Calculated properties

| formula | symmetry | system | theory | remark | result | observed |
|---|---|---|---|---|---|---|
| Ni4MnO5 | P63/mmc | - | r2SCAN+U | - | density 6.47 g/cm³; energy above competing phases 35 meV/atom | - |
| SrSiF6 | F-43m | - | DFT (PBE) | - | net moment 0.00 μB/atom | - |
| LiAcS2 | R-3m | - | r2SCAN+rVV10 | - | computed band gap 2.72 eV | - |
| Cu1 Rb1 S1 | Cmcm, orthorhombic | spin-restricted | DFT (r2SCAN) | - | density 3.33 g/cm³; cohesive energy 3.41 eV/atom | - |
| Cs1 Hg1 Sb1 Te3 | P2₁/m, monoclinic | - | r2SCAN+rVV10 | - | density 6.13 g/cm³; energy above competing phases 9 meV/atom; cohesive energy 2.47 eV/atom | - |
| Na2 O5 Si1 V1 | P4/nmm, tetragonal | - | DFT (PBEsol) | the magnetic order is undecided | net moment 0.11 μB/atom | - |
| Ga1 Mn2 Rh4 Sb1 | P4/mmm, tetragonal | - | DFT (r2SCAN) | - | energy of formation -0.61 eV/atom | - |
| RbTaO₃ (rubidium tantalate) | P4mm, tetragonal | - | DFT (r2SCAN) | - | volume 16.2 Å³/atom | RbTaO3 (C2/m): volume 16.53 Å³/atom (diffraction) |
| Ce2 Ru5 Si4 | Fmmm, orthorhombic | - | DFT (r2SCAN) | - | largest atomic moment 0.86 μB; magnetisation 0.11 T; size of the spin polarisation at Fermi level 70 %; lead of parallel spins over the best other order 6 meV per magnetic atom | - |
| HfO₂ (hafnium dioxide) | P4₂/nmc, tetragonal | gap: HSE06, wavelength: 589, thickness: 500 | r2SCAN with independent particles and HSE06's gap | - | electronic permittivity by independent particles 4.42 | HfO2 (phase not stated): electronic permittivity 4 (refractive index squared) |
| RuP₄ (ruthenium tetraphosphide) | C222₁, orthorhombic | - | DFT (r2SCAN) | - | net moment 0.00 μB/atom | - |
| WF₃ (tungsten(III) fluoride) | C2/m, monoclinic | - | HSE06+D3 | - | computed least direct gap 3.63 eV; density 7.55 g/cm³ | - |